First-principles data

copper gold silicide Cu<sub>3</sub>Au<sub>2</sub>Si [Cm] / r²SCAN / formation energy from the elements: 0.03 eV/atom
Rb2TcI6 [Fm-3m] / r²SCAN+rVV10 / formation energy from the elements: -0.93 eV/atom
MgZrIrAl intermetallic [F-43m] / r²SCAN / formation energy from the elements: -0.73 eV/atom
ScMg<sub>5</sub>In<sub>6</sub> intermetallic [Immm] / r²SCAN / formation energy from the elements: -0.22 eV/atom
GeBSe<sub>4</sub> [I4<sub>1</sub>/a] / r²SCAN+rVV10 / formation energy from the elements: -0.16 eV/atom
CeCuSn intermetallic [P6<sub>3</sub>/mmc] / r²SCAN / formation energy from the elements: -0.60 eV/atom
BaPdPtBi<sub>2</sub> intermetallic [P2<sub>1</sub>/m] / r²SCAN+rVV10 / formation energy from the elements: -0.69 eV/atom
Hf<sub>3</sub>Mn<sub>2</sub>Ru intermetallic [Cmmm] / r²SCAN / formation energy from the elements: -0.29 eV/atom
thallium yttrium plutonium sulfide Tl<sub>2</sub>YPuS<sub>4</sub> [P2/m] / r²SCAN+rVV10 / formation energy from the elements: -1.62 eV/atom
H<sub>2</sub>SeO<sub>3</sub> [P2<sub>1</sub>2<sub>1</sub>2<sub>1</sub>] / r²SCAN+rVV10 / formation energy from the elements: -0.92 eV/atom [experimental value: formation enthalpy = -524.46 kJ/mol (298 K)]
LaNiZnSn<sub>2</sub> intermetallic [P4/nmm] / r²SCAN / formation energy from the elements: -0.58 eV/atom
cesium magnesium bromide Cs<sub>2</sub>Mg<sub>3</sub>Br<sub>8</sub> [C2/m] / r²SCAN+rVV10 / formation energy from the elements: -1.79 eV/atom
europium manganese oxide EuMn<sub>2</sub>O<sub>5</sub> [Pbam] / r²SCAN+U / formation energy from the elements: -2.44 eV/atom
Rh<sub>3</sub>Ir<sub>2</sub>Zn intermetallic [P4/mmm] / r²SCAN / formation energy from the elements: -0.12 eV/atom
PtCu<sub>6</sub>Ga<sub>2</sub> intermetallic [C2/c] / r²SCAN / formation energy from the elements: -0.14 eV/atom
Pt2Mo-type MoNi2 [Immm] / r²SCAN / formation energy from the elements: -0.04 eV/atom
NpPuBr6 [C2/m] / r²SCAN+rVV10 / formation energy from the elements: -1.86 eV/atom
MoS<sub>2</sub>O<sub>8</sub> [P-1] / r²SCAN+U+rVV10 / formation energy from the elements: -1.49 eV/atom
lanthanum bismuth sulfide LaBiS<sub>3</sub> [P2<sub>1</sub>/c] / r²SCAN+rVV10 / formation energy from the elements: -1.42 eV/atom
TlTbSe2 [R-3m] / r²SCAN+rVV10 / formation energy from the elements: -1.61 eV/atom
Co<sub>3</sub>Ni<sub>12</sub>Ir intermetallic [P4/mmm] / r²SCAN / formation energy from the elements: 0.02 eV/atom
SrNiIrZn [R3m] / r²SCAN / formation energy from the elements: -0.27 eV/atom
BaPt<sub>3</sub>Cu<sub>2</sub> intermetallic [P6/mmm] / r²SCAN / formation energy from the elements: -0.56 eV/atom
Sc2Pd2Ga [C2/c] / r²SCAN / formation energy from the elements: -0.85 eV/atom
ZrZnPN [R-3m] / r²SCAN / formation energy from the elements: -1.10 eV/atom
BaSnSb [P4/nmm] / r²SCAN+rVV10 / formation energy from the elements: -0.74 eV/atom
yttrium cobalt phosphide YCo<sub>5</sub>P<sub>3</sub> [Pnma] / r²SCAN / formation energy from the elements: -0.77 eV/atom
calcium vanadium oxide CaV<sub>2</sub>O<sub>6</sub> [Pmn2<sub>1</sub>] / r²SCAN / formation energy from the elements: -2.75 eV/atom [experimental value: CaV2O6 (C2/m): formation enthalpy = -2329 kJ/mol (298 K, Kubaschewski's thermochemical tables)]
Na3GaCr3O8 [R-3m] / r²SCAN+U / formation energy from the elements: -2.17 eV/atom
PuCl<sub>4</sub>F [I4/m] / r²SCAN+rVV10 / formation energy from the elements: -2.07 eV/atom
Li2AgPb [F-43m] / r²SCAN / formation energy from the elements: -0.30 eV/atom
cesium manganese uranium telluride CsMnUTe<sub>3</sub> [Cmcm] / r²SCAN+rVV10 / formation energy from the elements: -1.06 eV/atom